Ag<sub>2</sub>Pt<sub>2</sub>O<sub>7</sub> [#227] was studied in r2SCAN, where its volume equals 12 Å³/atom.

The (10-10) surface of Hf2Al [P63/mmc] was studied in r2SCAN, where its work function equals 3.7 eV.

KCuU2V2O12 [P21/c] was studied in r2SCANh, where its volume equals 18 Å³/atom.

ZrSi<sub>2</sub>O<sub>6</sub> [#15] was studied in r2SCAN, where its net moment equals 0.0 μB/atom.

Ir<sub>2</sub>Si [#164] was studied in r2SCAN+rVV10, where its net moment equals 0.0 μB/atom.

Within r2SCAN, YRu<sub>2</sub>P<sub>2</sub> [#139] is found to have a density of 7.54 g/cm³, an energy above competing phases of -26 meV/atom, a cohesive energy of 5.83 eV/atom and a states at Fermi level of 0.38 per eV per atom.

Within r2SCAN, MgWO<sub>4</sub>·H<sub>2</sub>O [#2] is found to have a volume of 11 Å³/atom.

lithium nickel vanadate [#91] (start: r²SCAN) was studied in spin-polarised G₀W₀@r2SCAN, where its margin from the conduction edge up to the lowest empty d level by G0W0 from r2SCAN equals 0.00 eV.

hafnium pyroarsenate [#19] was studied in r2SCAN, where its density equals 4.47 g/cm³, its energy above competing phases equals 32 meV/atom and its cohesive energy equals 5.24 eV/atom.

CsNaO [#198] was studied in PBEsol, with faces that a learned potential relaxed and DFT didn't, where its formation energy of a 5 nm particle, from slabs that a learned potential relaxed and DFT didn't equals -1.056 eV per atom.

TaW10Mo3As [P4/nmm] was studied in r2SCAN, where its density equals 16.45 g/cm³, its energy above competing phases equals 45 meV/atom, its cohesive energy equals 7.20 eV/atom and its states at Fermi level equals 0.42 per eV per atom.

Within r2SCAN, BaZr<sub>4</sub>N<sub>6</sub> [#63] is found to have a density of 6.35 g/cm³, an energy above competing phases of 13 meV/atom and a cohesive energy of 6.55 eV/atom.

Within DD-r2SCANH with spin-orbit coupling, LuAuO<sub>2</sub> [#194] is found to have a calculated band gap of 3.8 eV.

Within r2SCAN+rVV10, Tl<sub>3</sub>(SeO<sub>4</sub>)<sub>2</sub> [#166] is found to have a shear modulus of 16 GPa and a Young's modulus of 44 GPa.

Ta<sub>5</sub>Ni<sub>21</sub>Pt<sub>5</sub>Te<sub>10</sub> [#79] was studied in r2SCAN, where its shear modulus equals 42 GPa and its Young's modulus equals 104 GPa.

Within r2SCAN, Sr<sub>2</sub>ZnO<sub>2</sub>Se [#160] is found to have a density of 4.96 g/cm³, an energy above competing phases of 82 meV/atom and a cohesive energy of 4.47 eV/atom.

Within HSE06, vanadium(V) oxide [#12] is found to have a calculated least direct gap of 4.00 eV. Experimentally, V2O5 (Pmmn) has a smallest direct gap of 2.3 eV (powder, diffuse reflectance).

Y<sub>2</sub>Sc<sub>2</sub>SnSiO [#12] was studied in r2SCAN, where its calculated band gap equals 0.0 eV.

Within r2SCAN, a (102)-oriented MgBeSe<sub>2</sub> surface [#122] is found to have an ionization energy of 6.3 eV.

Within r2SCAN, Ti4MnCu3Cd2 [P4mm] is found to have an energy of formation of -0.1 eV/atom.

Sc<sub>2</sub>WSi<sub>2</sub> [#127] was studied in r2SCAN, where its density equals 6.43 g/cm³, its energy above competing phases equals 84 meV/atom, its cohesive energy equals 5.68 eV/atom and its states at Fermi level equals 0.49 per eV per atom.

Within r2SCAN+rVV10, chalcopyrite BeGeAs<sub>2</sub> is found to have a volume of 20 Å³/atom.

Within r2SCAN+U+rVV10, Tl<sub>2</sub>Ti<sub>5</sub>O<sub>11</sub> [#11] is found to have a density of 4.46 g/cm³ and an energy above competing phases of 49 meV/atom.

TiSi2N4 [P63/mmc] was studied in r2SCAN, where its bulk modulus equals 103 GPa.

Within r2SCAN, Ta<sub>3</sub>AuAl<sub>2</sub>C [#227] is found to have a density of 12.91 g/cm³, an energy above competing phases of -18 meV/atom, a cohesive energy of 6.57 eV/atom and a states at Fermi level of 0.32 per eV per atom.

Within HSE06+D3, phosphorus trioxide [#2] is found to have a calculated least direct gap of 1.79 eV and a density of 2.69 g/cm³. Experimentally, P2O3 (P21/m) has a density of 2.135 g/cm³ (294 K, dilatometry).

a (0001)-oriented AgScZr<sub>2</sub>Te<sub>6</sub> surface [#162] was studied in the study of adsorption in HSE06 (starting from r2SCAN's structures) (remark: at this coverage), where its adsorption energy of H by HSE06 equals 1.13 eV and its adsorption energy of H less that of CO by HSE06 equals 1.70 eV.

Within a hybrid's calculation of manganese's light (HSE06 ΔSCF on r2SCAN+U's structure, scaled to measurement), barium zinc tungstate [#164] is found to have an energy of Mn²⁺'s emission of 1.51 eV.

MgWN2 [P63/mmc] was studied in the study of doping limits (r2SCAN+rVV10, against HSE06's band edges), where its p-type doping limit above the valence-band top equals -2.13 eV and its n-type doping limit below the conduction-band bottom equals 0.23 eV.

Within r2SCAN, SrLaMgSbO<sub>6</sub> [#7] is found to have a shear modulus of 81 GPa and a Young's modulus of 203 GPa.

CaYZn<sub>4</sub> [#44] was studied in r2SCAN, where its shear modulus equals 35 GPa and its Young's modulus equals 88 GPa.

Within r2SCAN, a (3-1-21)-oriented La<sub>6</sub>Cu<sub>7</sub>Sb<sub>8</sub> surface [#146] is found to have a surface energy of 0.9 J/m2.